Calculated properties

formula  space group  case  theory  remark  result  observed
UPt2Ge2  P4/nmm  -  GGA-PBEsol  -  near-Fermi-level density of states (DOS, window half-width ≈ 0.2 eV) 1.889 states/eV per atom; spin polarization around the Fermi energy 72.67 %; highest spin moment of any atom 2.079 μB  -
Ta4N5  I4/m  -  vdW-DF-cx  -  near-Fermi-level density of states (DOS, window half-width ≈ 0.2 eV) 0.175 states/eV per atom  -
MoCrGaC  P-3m1  -  DFT-LDA  -  near-Fermi-level density of states (DOS, window half-width ≈ 0.2 eV) 0.791 states/eV per atom  -
Cd2AuZn3  R-3m  +1% biaxial strain parallel to (0001)  vdW-DF  -  near-Fermi-level density of states (DOS, window half-width ≈ 0.2 eV) 0.243 states/eV per atom  -
Bi2LaAlO6  P4/mmm  -  GGA-PBEsol  -  near-Fermi-level density of states (DOS, window half-width ≈ 0.2 eV) 0.093 states/eV per atom  -
TiC  P-6m2  -  GGA-PBEsol  -  near-Fermi-level density of states (DOS, window half-width ≈ 0.2 eV) 0.196 states/eV per atom; Fermi velocity averaged over the Fermi surface 2.439 10⁵ m/s; energy relative to the rock-salt phase 700.6 meV/atom  -
TiCo4Al3  P4/mmm  -  mBEEF  -  near-Fermi-level density of states (DOS, window half-width ≈ 0.2 eV) 0.621 states/eV per atom  -
Cr2Rh3  I4/mmm  -  PBEsol+SOC  -  near-Fermi-level density of states (DOS, window half-width ≈ 0.2 eV) 1.428 states/eV per atom; highest spin moment of any atom 1.836 μB; maximum absolute site-resolved orbital moment m_orb 0.023 μB  -
Ni2N  P42/mnm  -  LDA (VWN)  -  near-Fermi-level density of states (DOS, window half-width ≈ 0.2 eV) 1.088 states/eV per atom  -
Pt2CoNiAl6  Pm  +1.5% biaxial strain in the (001) plane  r2SCAN meta-GGA  -  near-Fermi-level density of states (DOS, window half-width ≈ 0.2 eV) 0.305 states/eV per atom; strain energy per atom 5.965 meV/atom; mean in-plane normal stress in the tension-positive convention 4.309 GPa  -
W2RuPt  P4/mmm  -  SCAN  doubtful  near-Fermi-level density of states (DOS, window half-width ≈ 0.2 eV) 0.414 states/eV per atom  -
V2MoGe2Si4  C2  under 6 GPa pressure  WC  -  near-Fermi-level density of states (DOS, window half-width ≈ 0.2 eV) 0.484 states/eV per atom  -
InMnVBr6  P312  -  optB86b-vdW  -  near-Fermi-level density of states (DOS, window half-width ≈ 0.2 eV) 0.630 states/eV per atom; spin polarization around the Fermi energy 99.93 %; highest spin moment of any atom 4.282 μB  -
Nb3Au5  P4/mmm  -  BEEF-vdW  -  near-Fermi-level density of states (DOS, window half-width ≈ 0.2 eV) 0.854 states/eV per atom  -
Ba2Sr2LiZn  Amm2  -  vdW-DF2  -  near-Fermi-level density of states (DOS, window half-width ≈ 0.2 eV) 1.022 states/eV per atom  -
SrAg4Zn  P-6m2  +2% biaxial strain parallel to (0001)  HISS  doubtful  near-Fermi-level density of states (DOS, window half-width ≈ 0.2 eV) 0.381 states/eV per atom  -
CaNiSn  P4/nmm  -1% uniaxial strain along [001]  TPSS  -  near-Fermi-level density of states (DOS, window half-width ≈ 0.2 eV) 0.714 states/eV per atom  -
AuBi  P21/m  -  LDA (VWN)  -  near-Fermi-level density of states (DOS, window half-width ≈ 0.2 eV) 0.397 states/eV per atom; Fermi velocity averaged over the Fermi surface 10.09 10⁵ m/s  -
ScZnIn2  P4/mmm  -  optPBE-vdW  -  near-Fermi-level density of states (DOS, window half-width ≈ 0.2 eV) 0.363 states/eV per atom; Fermi velocity averaged over the Fermi surface 7.293 10⁵ m/s  -
ordered LaP0.8Sb0.2  Immm  -  MS-PBEl  -  near-Fermi-level density of states (DOS, window half-width ≈ 0.2 eV) 0.088 states/eV per atom  -
Mn5In  Cmmm  -2% uniaxial deformation along [010]  GGA-PBEsol  -  near-Fermi-level density of states (DOS, window half-width ≈ 0.2 eV) 0.996 states/eV per atom; spin polarization around the Fermi energy 2.55 %; highest spin moment of any atom 3.063 μB; strain energy per atom 2.021 meV/atom; stress along the uniaxial loading direction (positive for tension) -2.578 GPa  -
Fe5Ga  P4/mmm  lattice fixed to that of Fe5Si  r²SCAN+SOC  -  near-Fermi-level density of states (DOS, window half-width ≈ 0.2 eV) 0.547 states/eV per atom; highest spin moment of any atom 2.730 μB; maximum absolute site-resolved orbital moment m_orb 0.045 μB  -
HfFeAl5  P4/mmm  at 10 GPa  r2SCAN meta-GGA  -  near-Fermi-level density of states (DOS, window half-width ≈ 0.2 eV) 0.346 states/eV per atom  -
Pt2Ni3  Immm  -  r2SCAN meta-GGA  -  near-Fermi-level density of states (DOS, window half-width ≈ 0.2 eV) 1.056 states/eV per atom; spin polarization around the Fermi energy -67.13 %; highest spin moment of any atom 0.839 μB  -
PdCu2Si  I-4m2  -  r2SCAN meta-GGA  -  near-Fermi-level density of states (DOS, window half-width ≈ 0.2 eV) 0.373 states/eV per atom; ΔE relative to I4/mmm -6.70 meV/atom  -
MgHf2B6  P6/mmm  lattice fixed to that of MgTi2B6  GGA-PBEsol  -  near-Fermi-level density of states (DOS, window half-width ≈ 0.2 eV) 0.141 states/eV per atom; VRH shear modulus G 277.7 GPa; modulus of elasticity (Hill average) 653.4 GPa; elastic stiffness c11 721.0 GPa; elastic stiffness c12 135.5 GPa; elastic stiffness c13 176.8 GPa  -
TiPtSi2  Pmmm  -3% uniaxial strain along [010]  LAK  -  near-Fermi-level density of states (DOS, window half-width ≈ 0.2 eV) 0.521 states/eV per atom; Fermi velocity averaged over the Fermi surface 5.290 10⁵ m/s; strain energy per atom 1.984 meV/atom; stress along the uniaxial loading direction (positive for tension) -1.736 GPa  -
YFe2N6  P6/mmm  -  r2SCAN meta-GGA  doubtful  near-Fermi-level density of states (DOS, window half-width ≈ 0.2 eV) 0.271 states/eV per atom  -
Sc4Bi3Se  Cmmm  -  r2SCAN meta-GGA  -  near-Fermi-level density of states (DOS, window half-width ≈ 0.2 eV) 0.363 states/eV per atom  -
V5Al2C3  R-3m  -  optPBE-vdW  -  near-Fermi-level density of states (DOS, window half-width ≈ 0.2 eV) 0.526 states/eV per atom  -
LaIrSbO6  P312  -  LDA (VWN)  -  near-Fermi-level density of states (DOS, window half-width ≈ 0.2 eV) 0.629 states/eV per atom; spin polarization around the Fermi energy -60.84 %; highest spin moment of any atom 0.493 μB  -
Co4N  Pm-3m  -  DFT-LDA  -  near-Fermi-level density of states (DOS, window half-width ≈ 0.2 eV) 1.398 states/eV per atom; spin polarization around the Fermi energy -70.82 %; highest spin moment of any atom 1.849 μB; magnetocrystalline anisotropy per atom (positive favours an easy axis over an easy plane) 0.000 meV/atom; magnetocrystalline anisotropy constant K (K > 0 for an easy axis) 0.000 MJ/m³; orbital part of the moment on the most strongly magnetic element 0.072 μB  Co4N (Pm-3m): ordered moment 1.75 μB (film, for Co, 17 K, polarised neutron reflectivity at 0.5 T)